Computed values

SCAN+rVV10 run on cubic BeZn3Te4 [P-43m], Te-site Sb (Sb_Te), substituted fraction x = 1/16 (remark: doubtful: it includes the strain energy of another functional's geometry) finished: substitutional energy = 1.61 eV
PBEsol run on La3ScAl4O12 [Im-3m] finished: electron band mass = 0.81 m0
WC run on tetragonal ScRuCo2C [P4/mmm] finished: DOS within ~0.4 eV of EF = 0.578 states/eV per atom, spin polarization ratio near the Fermi energy = -23.71 %, largest on-site spin moment = 0.511 Bohr magnetons
r²SCAN run on monoclinic InGa4AlSb6 [P2], Sb-site P (P_Sb) (next to 1 Al, 2 Ga and 1 In), substituted fraction x = 1/24 finished: theoretical max. energy gap near EF = 0.455 eV, theoretical energy gap between occupied and unoccupied states = 0.455 eV
HSE06 run on tetragonal FePd2Au(110) [P4/mmm], 5.9 Å thick film (remark: doubtful: the run may have ended in a false, metastable or unconverged electronic or spin state) finished: net magnetization = 1.01 μB/atom
r²SCAN+D3(BJ)-ATM+SOC run on trigonal CsK2At3 [P-3m1] finished: electron band mass = 0.28 m0
PBEsol run on tetragonal YSc2Ir3(110) [P4/mmm], 4.6 Å thick film finished: E_vac − EF = 3.88 eV
HSE06 run on fergusonite lanthanum niobate [C2/c], Nb-site Ge (Ge_Nb), substituted fraction x = 1/4 finished: theoretical max. energy gap near EF = 4.871 eV, theoretical energy gap between occupied and unoccupied states = 0.131 eV, cell spin magnetic moment = 1 Bohr magnetons, largest on-site spin moment = 0.336 Bohr magnetons [lab value: undoped LaNbO4 (monoclinic fergusonite, C2/c): band gap 4.35 eV (powder, UV-vis diffuse reflectance)]